We ran r2SCAN+U on triclinic potassium manganese oxide K2MnO3 [P-1, no. 2] and found that its density is 3.46 g/cm³. In experiments on K2MnO3 (phase not stated), the density is 3.071 g/cm³ (298 K). When orthorhombic cesium europium trichloride [Pnma, no. 62] is calculated with r2SCAN+rVV10, the largest atomic moment is 6.85 μB, the magnetisation is 0.48 T and the lead of parallel spins over the best other order is 1 meV per magnetic atom. We ran r2SCAN on tetragonal Co-Ni-Be compound CoNi2Be5 [P4/mmm, no. 123] and found that its bulk modulus is 180 GPa. When hexagonal Lu-Rh-Pb compound LuRhPb [P-62m, no. 189] (non-spin-polarized) is calculated with r2SCAN, the volume is 21 Å³ per atom. We ran PBE on Ti3MoSn2B4 [P-6m2] and found that its volume is 13 Å³ per atom. When perovskite yttrium orthoscandate is calculated with r2SCANh, the energy of formation is -3.9 eV per atom. When La6Hg3Sb8 [C2] is calculated with r2SCAN+rVV10, the density is 7.85 g/cm³, the energy above competing phases is 57 meV/atom, the cohesive energy is 3.97 eV/atom and the states at Fermi level is 0.04 per eV per atom. We ran r2SCAN on orthorhombic yttrium palladium germanide YPdGe [Imm2, no. 44] and found that its volume is 19 Å³ per atom. We ran PBE on NaMnCrF6 [R3] and found that its energy of formation is -2.6 eV per atom. When Co9O [P-3m1] is calculated with PBE, the volume is 11 Å³ per atom. We ran r2SCAN+rVV10 on Ta8CoTe [C2/m] and found that its volume is 19 Å³ per atom. When Rb2MnTiCl6 [C2/m] is calculated with HSE06, the energy of formation is -1.9 eV per atom. When cubic CrCu4Br6Cl [F-43m, no. 216] is calculated with r2SCAN+U, the bulk modulus is 40 GPa. When monoclinic palladium chromium chloride PdCrCl6 [C2, no. 5] is calculated with r2SCAN+U+rVV10, the density is 3.39 g/cm³ and the energy above competing phases is 19 meV/atom. We ran r2SCAN+rVV10 on rhombohedral As4Te3 [R-3m, no. 166] and found that its density is 6.30 g/cm³, its energy above competing phases is 51 meV/atom, its cohesive energy is 2.78 eV/atom and its states at Fermi level is 0.05 per eV per atom. When tetragonal lithium hafnium molybdenum oxide Li2HfMoO4 [I-4m2, no. 119] is calculated with r2SCAN, the energy of formation is -2.4 eV per atom. We ran r2SCAN on Sc4Hf3Os5 [P4/mmm] and found that its volume is 18 Å³ per atom. We ran PBEsol, fully quasi-harmonic on orthorhombic strontium lead zirconium sulfide SrPbZr2S6 [Pmc2_1, no. 26] and found that its mean linear thermal expansion at 300 K in the full quasi-harmonic approximation by PBEsol is 13.7 10⁻⁶/K. When monoclinic rubidium chromium oxide Rb2CrO3 [C2/m, no. 12] is calculated with r2SCAN+U, the energy of formation is -2.0 eV per atom. When CrO2 [P41212] is calculated with r2SCAN+U (remark: the magnetic order is undecided), the largest atomic moment is 1.65 μB, the magnetisation is 0.51 T, the size of the spin polarisation at Fermi level is 100 % and the lead of parallel spins over the best other order is 1 meV per magnetic atom. Experimentally, CrO2 (P42/mnm) has a saturation magnetisation of 0.647 T (298 K). We ran rev-vdW-DF2 on α-zirconium nitride iodide and found that its volume is 24 Å³ per atom. We ran r2SCAN on TeO2 [Pna21] and found that its volume is 17 Å³ per atom. In the lab, TeO2 (P41212) shows a volume of 14.70 Å³/atom (diffraction). When monoclinic sodium copper iron oxide Na2CuFe3O8 [C2/m, no. 12] is calculated with r2SCAN, the volume is 11 Å³ per atom. When tetragonal Ti3SbH2 [P4_2/mmc, no. 131] is calculated with r2SCAN, the volume is 12 Å³ per atom. We ran PBE on rhombohedral iron tin fluoride FeSnF6 [R-3, no. 148] and found that its density is 3.91 g/cm³, its energy above competing phases is 39 meV/atom, its cohesive energy is 4.15 eV/atom and its states at Fermi level is 0.35 per eV per atom. When ZrVF6 [Fm-3m] is calculated with PBEsol, the volume is 16 Å³ per atom. In the lab, it shows a volume of 16.74 Å³/atom (diffraction). When hexagonal barium iron technetium oxide Ba2FeTcO6 [P6_3mc, no. 186] is calculated with r2SCAN, the calculated band gap is 0.0 eV. When monoclinic ZrSiP2N6 [C2/c, no. 15] is calculated with r2SCAN, the net moment is 0.0 μB per atom. We ran r2SCAN on CaGdCrO4 [Aem2] and found that its largest atomic moment is 6.82 μB, its magnetisation is 0.00 T and its lead of parallel spins over the best other order is -52 meV per magnetic atom. We ran r2SCAN linear response, mean field on tetragonal Fe2Sr3O5Br2 [I4/mmm, no. 139] and found that its mean-field Néel temperature by linear response is 1191 K. We ran r2SCAN on rhombohedral gadolinium yttrium hydride GdY2H4 [R-3m, no. 166] and found that its net moment is 1.2 μB per atom. We ran r2SCAN on tetragonal Mn-Fe-Cu compound Mn5Fe6Cu3 [P4mm, no. 99] and found that its density is 7.42 g/cm³, its cohesive energy is 3.87 eV/atom and its states at Fermi level is 0.58 per eV per atom.